DFT (r2SCAN) run on CsRb2VO4 (I-42m) finished: density = 3.99 g/cm³, energy above competing phases = 43 meV/atom, cohesive energy = 4.59 eV/atom
HSE06+D3 run on La2GeI2 (P-3m1) finished: formation energy = -1.5 eV/atom
r2SCAN, of the electrons alone, at long wavelengths run on copper vanadium selenide (Pmn21) finished: refractive index = 3.192, birefringence = 0.485
r2SCAN+rVV10 run on LiAcSb2Se (I4/mmm) finished: share of sunlight that a flat surface absorbs = 41 %, plasmonic quality −ε1/ε2 at 1064 nm = 2.09, reflectance at 1064 nm = 66 %, transmittance of daylight through a film 10 nm thick = 66 %, contrast of the reflectance between polarisations at 1064 nm = 69 points
DFT (PBE) run on Nb3Ru5 (Cmmm) finished: density = 10.55 g/cm³, energy above competing phases = -60 meV/atom, cohesive energy = 7.06 eV/atom, states at Fermi level = 0.65 per eV per atom
a learned potential, harmonic, on a structure that the potential relaxed and DFT didn't run on BaTlPbH (P3m1), element: Ba finished: lowest optical phonon at Γ (negative if imaginary) by a learned potential = 76 cm⁻¹, highest phonon at Γ without the LO shift by a learned potential = 881 cm⁻¹, lowest phonon among the waves that double the cell (negative if imaginary) by a learned potential = 25 cm⁻¹, most imaginary phonon (negative, or 0 if there is none) by a learned potential = 0 cm⁻¹, top of the phonon spectrum by a learned potential = 1021 cm⁻¹, mean phonon frequency by a learned potential = 235 cm⁻¹
DFT (PBE) run on ScZr3Cd4 (Im-3m) finished: spin polarisation of the current, negative for the minority spin = 0.0 %
DFT (PBEsol) run on Li3CaHg2 (P6/mmm) finished: volume = 21 Å³/atom
DFT (r2SCAN) run on SnWO4 (Cc) finished: calculated band gap = 3.3 eV [expt.: SnWO4 (β, cubic, P213): band gap = 2.6 eV]
DFT (r2SCAN) run on calcium bromide chloride (P4/nmm) (remark: without LO-TO splitting) finished: highest zone-center phonon = 247 cm-1
DFT (r2SCAN) run on bismuth sulfoiodide (Pmmn) finished: electronic permittivity = 8.98
r2SCAN with spin-orbit coupling run on antimony sulfoiodide (Pnma) finished: band gap with spin-orbit coupling in r2SCAN = 1.65 eV [expt.: optical gap = 1.95 eV (paraelectric, 300 K, optical absorption edge)]
DFT (r2SCAN) run on CaCu5-type SrCu5 (P6/mmm) finished: plasma energy in r2SCAN = 5.86 eV, resistivity at 300 K of a square wire 8 nm wide in r2SCAN = 13.0 μΩ cm, phonon-limited resistivity at 77 K by Ziman's formula in r2SCAN = 1.82 μΩ cm, rise of the phonon-limited resistivity with temperature at 300 K in r2SCAN = 0.35 % per K, Drude lifetime of the electrons at 300 K in r2SCAN = 13.8 fs, ratio of the highest to the lowest resistivity by direction = 2.10
DFT (r2SCAN) run on ScCo2B2 (I4/mmm) finished: resistivity at 300 K of a square wire 8 nm wide in r2SCAN = 17.4 μΩ cm
DFT (r2SCAN) run on tin selenide (C2/m) finished: formation energy = -0.4 eV/atom [expt.: SnSe (Pnma): formation enthalpy = -88.7 kJ/mol (298.15 K)]
DFT (r2SCAN) run on BaNi2S2 (I4/mmm) (remark: the magnetic order is undecided) finished: magnetic moment = 0.4 μB/atom
r2SCAN+D4 run on BiThO2(IO4) (Pc) finished: magnetic moment = 0.0 μB/atom
DFT (r2SCAN) run on thallium perrhenate (P213), no spin finished: volume = 19 Å³/atom [expt.: TlReO4 (P21/c): volume = 18.22 Å³/atom (diffraction)]
hybrid DFT (HSE06) run on Tl2ThSnTe4 (Imma) finished: calculated band gap = 1.1 eV
DFT (r2SCAN) run on LiNpO4 (R-3m) finished: volume = 12 Å³/atom
DFT (PBEsol) run on PbInNbS2 (R3m) finished: formation energy = -0.8 eV/atom
DFT (PBE) run on YSn3Sb4 (Pm-3m) finished: magnetic moment = 0.0 μB/atom
r2SCAN+rVV10 run on Y3ReB7 (Cmcm) finished: magnetic moment = 0.0 μB/atom
r2SCAN+rVV10 run on MgGeI4 (P2/m) finished: magnetic moment = 0.0 μB/atom